How well do first-principles methods describe CeDyS3 (Pnma)?

Density: calculated: r²SCAN 5.79 g/cm³ | measured: 5.98 g/cm³ (Gd2S3 type, X-ray density, X-ray diffraction)
Volume: calculated: r²SCAN 22.89 Å³/atom | measured: 22.15 Å³/atom (diffraction)